First-principles data

Q: What does DFT-PBEsol give for Rh5Cu2 (Immm)?
A: The average DOS within approximately ±0.4 eV of the Fermi level is 1.273 states/eV per atom.

Task: estimate the WC result for a neutral Si monovacancy (next to 3 C and 1 Ge) in Ge5Si5C2 (P3m1) (periodic cell with 36 atoms) (remark: doubtful: the moment doesn't fit the electron count, so bands are partly filled on this k-mesh).
Answer: net spin magnetic moment per cell 1.25 Bohr magnetons and largest local spin magnetic moment μ_spin 0.199 Bohr magnetons

Q: What does hybrid DFT (HSE06) give for a Sb atom occupying a Se lattice site in Cu2CdSiS2Se2 (Fmm2) (1 out of 8)?
A: The substitution energy E_sub is 2.1 eV.

Task: estimate the hybrid DFT (HSE06) result for a (10-10)-oriented surface of YNi2In (P63/mmc) (t_film = 3.8 Å).
Answer: computed band gap Eg 0.0 eV

Q: What does hybrid DFT (HSE06) give for SrGa4O7 (C2/c)?
A: The unit cell dimension a is 13.51 Å, the lattice constant b is 9.238 Å, the c-axis length is 5.719 Å and the β (conventional cell) is 105.8 deg.
Experimentally, it has a = 13.462, b = 9.22, c = 5.708 Å (powder XRD, on the paper's own axes).

Task: estimate the hybrid DFT (HSE06) result for a (11-20)-oriented surface of RuO3 (P6322) (t_film = 11.8 Å) (remark: doubtful: it includes the strain energy of another functional's geometry).
Answer: surface energy per unit area 0.2 J m⁻²

Q: What does DFT (LDA) give for a (111)-oriented surface of vacancy-ordered double perovskite Cs2HfBr6 (Fm-3m) (t_film = 6.2 Å)?
A: The ionisation energy is 6.5 eV.

Task: estimate the hybrid DFT (HSE06) result for a (001)-oriented surface of Ag4Al7 (C2/m) (t_film = 6.6 Å).
Answer: average DOS within approximately ±0.2 eV of the Fermi level 0.254 states/eV per atom

Q: What does DFT (r2SCAN) give for a (101)-oriented surface of Hf4SiP (P4/mcc) (t_film = 10.1 Å)?
A: The average distance from each atom to its closest neighbor is 2.666 Å, the slab thickness between the outermost nuclei is 8.608 Å and the closest atom–atom distance is 2.551 Å.

Task: estimate the BEEF-vdW result for a (101)-oriented surface of V3B2 (P4/mbm) (t_film = 9.2 Å) (remark: doubtful: it includes the strain energy of another functional's geometry).
Answer: surface energy per unit area 3.9 J m⁻²

Task: estimate the SCAN result for a Ge atom occupying a Co lattice site in B2 CoAl (Pm-3m) (1 out of 16) (remark: doubtful: it includes the strain energy of another functional's geometry).
Answer: substitution energy E_sub 2.7 eV

Task: estimate the DFT-PBEsol result for a (110)-oriented surface of MoSi2-type Zr2Cu (t_film = 4.5 Å).
Answer: average DOS within approximately ±0.2 eV of the Fermi level 1.569 states/eV per atom

Q: What does DFT (LDA) give for a (110)-oriented surface of InAl5 (P4/mmm) (t_film = 4.2 Å) (remark: doubtful: it includes the strain energy of another functional's geometry)?
A: The surface energy per unit area is 1.0 J m⁻².

Q: What does evGW@r²SCAN give for S substituting for O (4-fold site) in MgCuVO4 (Cmcm) (1 in 16)?
A: The computed maximum bandgap in the neighbourhood of the Fermi energy is 3.217 eV and the computed electronic gap between occupied and empty levels is 3.217 eV.

Task: estimate the r²SCAN+rVV10 result for a (100)-oriented surface of CoGe2 (C2/m) (t_film = 14.4 Å).
Answer: surface energy per unit area 1.4 J m⁻²

Q: What does hybrid DFT (HSE06) give for K2NaIrH6 (Fm-3m)?
A: The computed minimum direct band gap is 3.858 eV.

Task: estimate the PET-OMat-S (machine-learned potential) result for Cu2InAlTe4 (I-4).
Answer: formation energy per atom -0.3 eV atom⁻¹

Task: estimate the HSE12s result for a neutral Nb vacancy in AlNbO4 (C2/c) (24-atom cell) (remark: doubtful).
Answer: computed maximum bandgap in the neighbourhood of the Fermi energy 1.087 eV

Task: estimate the vdW-DF2 result for P substituting for Se (next to 3 Cd and 1 Mg) in MgCd5S2Se4 (R3) (1 in 8).
Answer: net spin magnetic moment per cell 0.996 Bohr magnetons and largest local spin magnetic moment μ_spin 0.247 Bohr magnetons

Q: What does DFT (r2SCAN) give for LiLuSTe (P3m1)?
A: The hole eff. mass (directional harmonic avg.) is 0.365 m_e.

Task: estimate the EV93 result for CdZn5SeTe5 (P3m1).
Answer: computed maximum bandgap in the neighbourhood of the Fermi energy 1.512 eV and computed electronic gap between occupied and empty levels 1.512 eV

Task: estimate the DFT (r2SCAN) result for a (010)-oriented surface of MgGeN2 (P21/c) (t_film = 9.8 Å).
Answer: surface energy per unit area 1.6 J m⁻²

Task: estimate the HISS+SOC result for a (010)-oriented surface of K2PdF3Br (Amm2) (t_film = 14.8 Å).
Answer: computed band gap Eg 3.2 eV

Q: What does DFT (r2SCAN) give for a Cd atom occupying an Al lattice site in CrCuAl (P4/nmm) (1 out of 8)?
A: The unit cell dimension a is 2.956 Å, the c-axis length is 8.615 Å, the average nearest-neighbor distance at the 14-coordinate dopant site is 2.771 Å and the change in cell volume per atom is 2.114 %.